Calculated properties

Q: What does r2SCAN give for Cs$_3$AuO$_2$ [Ibam]?
A: The atomic volume is 29.8 Å³ per atom.
In the lab, Cs3AuO2 (P21/c) shows a volume of 28.83 Å³/atom (diffraction).

Q: What does r2SCAN give for GdTiSbO$_6$ [P312]?
A: The shear modulus is 70 GPa and the Young's modulus is 184 GPa.

Task: estimate the PBE result for Pb$_3$Th$_2$Cl$_{14}$ [C2].
Answer: enthalpy of formation -1.71 eV per atom

Q: What does r2SCAN+rVV10 give for NaVF$_3$ [Fddd]?
A: The calculated bandgap energy is 2.08 eV.

Q: What does r2SCAN+D4 give for LiOH·H$_2$O [Pm] (species: H2O, start: crystal)?
A: The first-stage gravimetric H$_2$O release capacity is 42.9 %.

Task: estimate the HSE06 result for IrTe$_6$Br$_3$ [R$\bar{3}$c].
Answer: calculated E$_g$ (direct) 1.91 eV

Q: What does r2SCAN give for RbHoO$_2$ [R$\bar{3}$m] (remark: 4f levels left out)?
A: The calculated bandgap energy is 4.13 eV.

Q: What does r2SCAN give for Na2BeF4 [P-3m1]?
A: The ρ is 2.66 g/cc, the formation energy ΔE$_{cp}$ relative to the most competing phases is 49 meV/atom and the crystal binding energy relative to isolated atoms is 4.55 eV per atom.
In the lab, Na2BeF4 (orthorhombic, Pnma) shows a density of 2.47 g/cm³ (298 K).

Q: What does PBEsol give for ZnBe$_5$N$_4$ [P3m1] (compare: mixture)?
A: The band gap calculated with the PBEsol functional is 2.49 eV.

Q: What does the learned potential PET-MAD, at its own relaxed structure and not DFT's give for KCd4As3 [I4mm]?
A: The volume after relaxation with a machine learning potential is 29.02 Å³ per atom, the formation energy from a machine learning potential at its own optimized geometries is -0.306 eV per atom and the energy relative to competing phases from a machine-learning potential at its own optimized geometries is 47 meV/atom.
Measurements on KCd4As3 (R-3m) find a volume of 25.91 Å³/atom (200 K, diffraction).

Task: estimate the r2SCAN result for Li4ZnIrO6 [C2, no. 5].
Answer: formation energy ΔE$_{cp}$ relative to the most competing phases 19 meV/atom

Q: What does PBEsol give for CaY2ZrO6 [R3]?
A: The ρ is 4.88 g/cc.

Q: What does r2SCAN give for OsAsSe [P2$_1$/c]?
A: The net magnetization is 0.00 μB/atom.

Q: What does PBE give for LaRh$_2$Tl [P6$_3$/mmc]?
A: The enthalpy of formation is -0.37 eV per atom.

Q: What does r2SCAN give for MoCoSi [Cmcm]?
A: The shear modulus is 170 GPa and the Young's modulus is 425 GPa.

Q: What does PBE give for Ag$_2$GaBS$_4$ [I$\bar{4}$]?
A: The enthalpy of formation is -0.38 eV per atom.